{"compound": "zinc-blende Si0.5Ge0.5", "method": "GFN1-xTB (tight binding)", "volume [A^3/atom]": 23.1}
{"compound": "hcp metallic silver", "space_group": "P63/mmc, #194", "method": "r2SCAN", "volume [A^3/atom]": 17.4, "experiment": "volume 17.81 Å³/atom (diffraction)"}
{"compound": "Sn5SiGe6", "space_group": "P31m, #157", "method": "r2SCAN", "volume [A^3/atom]": 27.3}
{"compound": "ordered Sn0.625Ge0.125Si0.25", "space_group": "I-42m, #121", "method": "r2SCAN", "volume [A^3/atom]": 29.5}
{"compound": "tetragonal YOF", "space_group": "P4/nmm", "method": "PBEsol", "volume [A^3/atom]": 13.1, "experiment": "YOF (R-3m): volume 13.10 Å³/atom (diffraction)"}
{"compound": "HfTiGe2", "space_group": "Amm2", "method": "PBE", "volume [A^3/atom]": 17.6}
{"compound": "MgCl2 (anhydrous magnesium chloride)", "space_group": "Pna21, #33", "method": "PBEsol", "volume [A^3/atom]": 28.8, "experiment": "MgCl2 (P-3m1): volume 22.68 Å³/atom (diffraction)"}
{"compound": "NbTaCN", "space_group": "Cm, #8", "method": "PET-MAD-S 1.6 (machine-learned potential)", "volume [A^3/atom]": 11.2}
{"compound": "ordered Ta0.5Nb0.5Sb", "space_group": "Imm2, #44", "method": "PET-OMat-S (machine-learned potential)", "volume [A^3/atom]": 21.6}
{"compound": "Al9Ta2Ti", "space_group": "C2/m, #12", "method": "PBEsol", "volume [A^3/atom]": 15.6}
{"compound": "In3AlSc2N6", "space_group": "C2/m, #12", "method": "LDA", "volume [A^3/atom]": 11.1}
{"compound": "ordered Cd0.5Zn0.5Te", "space_group": "P-4m2, #115", "method": "Stillinger-Weber (force field)", "volume [A^3/atom]": 31.1}
{"compound": "ordered In0.5Ga0.25Al0.25P", "space_group": "P3m1, #156", "method": "r2SCAN", "volume [A^3/atom]": 23.0}
{"compound": "marcasite-type OsP2", "space_group": "Pnnm", "method": "PET-MAD-S 1.6 (machine-learned potential)", "volume [A^3/atom]": 14.7, "experiment": "volume 14.64 Å³/atom (diffraction)"}
{"compound": "ordered Cs0.75Rb0.25Cl", "space_group": "Im-3m, #229", "method": "vdW-DF-cx", "volume [A^3/atom]": 31.8}
{"compound": "MgSiO3", "space_group": "C2/m", "method": "SevenNet-0 (machine-learned potential)", "volume [A^3/atom]": 10.4, "experiment": "MgSiO3 (Pbca): volume 10.41 Å³/atom (diffraction)"}
{"compound": "ZnGeAsP", "space_group": "I212121", "method": "PBE", "volume [A^3/atom]": 21.9}
{"compound": "ordered Ba0.25Sr0.75ZrO3", "space_group": "Pm, #6", "method": "rigid-ion Morse (force field)", "remark": "doubtful", "volume [A^3/atom]": 14.3}
{"compound": "Mg2CdC3N6", "space_group": "C2/m", "method": "PET-OMat-S (machine-learned potential)", "volume [A^3/atom]": 12.0}
{"compound": "alpha-Sn", "space_group": "Fd-3m", "method": "GFN1-xTB (tight binding)", "volume [A^3/atom]": 34.4, "experiment": "volume 34.19 Å³/atom (diffraction)"}
{"compound": "LaTaO4", "space_group": "P2/c", "method": "LDA", "volume [A^3/atom]": 13.2, "experiment": "LaTaO4 (Cmc21): volume 13.72 Å³/atom (diffraction)"}
{"compound": "ErCsSe3S", "space_group": "Aem2, #39", "method": "MACE-MPA-0 (machine-learned potential)", "remark": "not the ground state", "volume [A^3/atom]": 28.8}
{"compound": "NiFeV6", "space_group": "Pm-3, #200", "method": "AM05", "volume [A^3/atom]": 12.2}
{"compound": "ordered Hg0.5Zn0.5Se0.5S0.5", "space_group": "R3m, #160", "method": "Stillinger-Weber (force field)", "volume [A^3/atom]": 23.8}
{"compound": "NiTi5BSi2", "space_group": "Amm2, #38", "method": "MACE-MPA-0 (machine-learned potential)", "volume [A^3/atom]": 13.8}
{"compound": "diamond cubic elemental silicon", "method": "r2SCAN", "volume [A^3/atom]": 20.2, "experiment": "volume 20.02 Å³/atom (300 K, diffraction)"}
{"compound": "hcp zirconium", "method": "PET-OMAD-S (machine-learned potential)", "volume [A^3/atom]": 22.5, "experiment": "volume 23.28 Å³/atom (diffraction)"}
{"compound": "GaIn2P3", "space_group": "Imm2, #44", "method": "LDA", "volume [A^3/atom]": 23.1}
{"compound": "Al2InP3", "space_group": "P3m1, #156", "method": "PET-OMat-S (machine-learned potential)", "volume [A^3/atom]": 22.6}
{"compound": "ordered CdS0.5Se0.25Te0.25", "space_group": "Cm, #8", "method": "r2SCAN", "volume [A^3/atom]": 28.6}
{"compound": "Sn2PbAu2Mg", "space_group": "R3m, #160", "method": "PBEsol", "volume [A^3/atom]": 24.3}
{"compound": "GaAlNP", "space_group": "P3m1, #156", "method": "r2SCAN+D3(BJ)-ATM", "volume [A^3/atom]": 15.4}